- MoReSe4 (molybdenum rhenium selenide), two-dimensional (2D) nanosheet, under an in-plane biaxial strain of +1%: PBEsol work function 4.34 eV
- Si3GeO8 (C2/m, No. 12): PBE volume 8.4 Å³/atom
- rorisite (CaFCl), at p = 2.5 GPa: PBEsol (remark: without LO-TO splitting) highest zone-center phonon frequency 352 cm-1
- Ta5Ge3 (P63/mcm): PBE formation energy -0.27 eV/atom
- GaAl4As5 (Imm2): LDA (remark: doubtful) mean electron effective mass 0.31 m_e
- AlBNAs (Pmm2, No. 25): revTPSS density of states within about 0.2 eV of the Fermi level 0.199 states/eV per atom, mean Fermi velocity 8.430 10⁵ m/s
- Ru2CoNiSi8 (ruthenium cobalt nickel silicide) (R3m, No. 160): PET-OMat-S (machine-learned potential) lowest optical phonon at the zone centre (negative if imaginary) 64.19 cm⁻¹
- In2AsN (P-4m2, No. 115), (001) biaxial strain, ε = -3%: PET-MAD-S 1.6 (machine-learned potential) volume 20.8 Å³/atom
- InGaSb2 (indium gallium antimonide) (P3m1, No. 156): PBEsol lowest optical phonon at the zone centre (negative if imaginary) 30.40 cm⁻¹
- cubic germanium selenide: PBEsol volume 21.5 Å³/atom; vs lab value: GeSe (Pnma): volume = 22.57 Å³/atom (diffraction)
- RuCo3NiSi10 (Imm2): GFN1-xTB (tight binding) volume 14.4 Å³/atom
- NaBaHfBiO6 (I-4m2): HSEsol calculated band gap 2.96 eV
- WMoS4 (tungsten molybdenum sulfide) (Pm, No. 6), (001) biaxial strain, ε = +2.25%: HSE06@PBE calculated band gap 1.10 eV; vs lab value: unstrained WMoS4 (alloy, P63/mmc): band gap = 1.4 eV (photoluminescence at ambient conditions)
- spinel cadmium stannate: PBE0@PBE calculated smallest direct gap 2.193 eV
- TiVO4 (titanium vanadium oxide) (I-4m2, No. 119): CHGNet 0.3.0 (machine-learned potential) volume 11.6 Å³/atom
- dititanium carbide (Ti2C) (R-3m, No. 166), (10-10) biaxial strain, ε = -1%: MACE-MPA-0 (machine-learned potential) energy relative to the unstrained cell 2.371 meV/atom, mean in-plane stress, positive in tension -2.919 GPa
- ScBN2 (Pmm2): LAK calculated smallest direct gap 1.030 eV
- SrTiO3 (P4mm), -0.8% biaxial strain in the (001) plane: PBEsol (remark: doubtful) hole mass (harmonic mean over directions) 1.141 m_e
- Ta2HfN3 (tantalum hafnium nitride) (P-6, No. 174), same cell size and shape as Ta2NbN3: SCAN density of states within about 0.2 eV of the Fermi level 0.214 states/eV per atom
- Hg3Zn3TeS2Se3 (P31m): HSE06@PBE calculated band gap 0.88 eV
- Pb2SSe (P4/mmm, No. 123): AM05 (remark: doubtful: it includes the strain energy of another functional's geometry) energy relative to the R3m structure -193.1 meV/atom
- Zn3CdS3Se (R3m, No. 160), [0001] axis strained uniaxially by -1.5%: PBEsol lowest optical phonon at the zone centre (negative if imaginary) 59.55 cm⁻¹, mean electronic relative permittivity 6.506, long-wavelength refractive index (mean over directions) 2.551
- SnZrS2Se2, two-dimensional (2D) nanosheet, under an in-plane biaxial strain of -1.5%: PBE (remark: doubtful) work function 5.84 eV
- GaInPAs (R3m, No. 160): PBE+D3(BJ) elastic constant C33 133.2 GPa, elastic constant C44 31.39 GPa